Calculated properties

With revPBE, we obtain for sodium hydrogen fluoride (space group I4/mcm, No. 140) a volume of 11.1 Å³/atom. As measured, NaHF2 (R-3m) has a volume of 11.98 Å³/atom (diffraction).

With LDA, we obtain for sodium titanium disulfide (space group R-3m, No. 166) a volume of 16.9 Å³/atom. As measured, it has a volume of 17.87 Å³/atom (diffraction).

With GGA-PBE, we obtain for B1 rubidium chloride a shear modulus (Hill average) of 7.68 GPa, a Young's modulus (Hill average) of 19.53 GPa, an elastic constant C11 of 31.88 GPa, an elastic constant C12 of 5.43 GPa and an elastic constant C44 of 5.25 GPa. When it is measured, the shear modulus is 7.8 GPa, the Young's modulus is 19 GPa (polycrystal, 298 K), the C11 is 36.1 GPa (cubic, 298 K), the C12 is 6.2 GPa (cubic, 298 K) and the C44 is 4.68 GPa (cubic, single crystal, 300 K).

Calculations on rock salt lanthanum monotelluride with PET-OMAD-S (machine-learned potential) yield an energy of formation of -1.42 eV/atom. Experiment gives it a formation enthalpy of -279.2 kJ/mol (298 K, Knudsen effusion mass spectrometry).

With GGA-PBEsol, we obtain for CaGaGeH (space group P3m1, No. 156) (remark: doubtful: the gap is so narrow that the bands may be inverted) a hole mass (harmonic mean over directions) of 0.220 m_e.

With PET-OMAD-S (machine-learned potential), we obtain for YCu<sub>2</sub>In (space group Fm-3m, No. 225) (on the lattice of YAg2In) a lowest optical phonon at the zone centre (negative if imaginary) of 68.36 cm⁻¹.

Calculations on wurtzite InP (space group P63mc) with GW (G0W0@PBE) yield a theoretical smallest direct gap of 1.249 eV. In the lab, InP (P63mc) shows a band gap of 1.42 eV (nanostructure, 300 K, photoluminescence).

Calculations on anti-CdI2-type argentous oxide with GGA-PBE yield a density of states within about 0.2 eV of the Fermi level of 0.635 states/eV per atom and a mean Fermi velocity of 3.801 10⁵ m/s.

Calculations on TiSiN (space group I4<sub>1</sub>md, No. 109) with optB88-vdW (remark: doubtful: it includes the strain energy of another functional's geometry) yield an energy of formation of -0.69 eV/atom.

Calculations on InAlN2 (space group P3m1) (-0.8% biaxial strain in the (0001) plane) with GGA-PBEsol yield an elastic constant C33 of 348.9 GPa, an elastic constant C44 of 60.39 GPa, an energy relative to the unstrained cell of 1.699 meV/atom, a mean in-plane stress, positive in tension of -2.605 GPa, a Poisson's ratio (Hill average) of 0.304 and a longitudinal speed of sound in a polycrystal of 6.997 km/s.

Calculations on beta-MgPd<sub>3</sub> (on the lattice of TiPd3) with GGA-PBEsol yield a theoretical band gap of 0.00 eV.

Calculations on KO<sub>3</sub>Br (space group R3m, No. 160) with r²SCAN (remark: doubtful) yield a lattice constant c of 8.195 Å. When it is measured, a = 6.02, c = 8.16 Å (G0_7 type).

With MACE-MPA-0 (machine-learned potential), we obtain for TiMoN<sub>2</sub> (space group P-6m2, No. 187) (remark: without LO-TO splitting) a top optical phonon of 514 cm-1.

With PW91, we obtain for NbCu (space group P63/mmc) a volume of 16.8 Å³/atom.

Calculations on rock salt scandium monosulfide (+3% biaxial strain in the (111) plane) with r²SCAN yield a lowest optical phonon at the zone centre (negative if imaginary) of 293.6 cm⁻¹.

Calculations on PbHgO<sub>2</sub> (space group R-3m, No. 166) (on the lattice of BaHgO2) with LDA yield a theoretical band gap of 1.42 eV.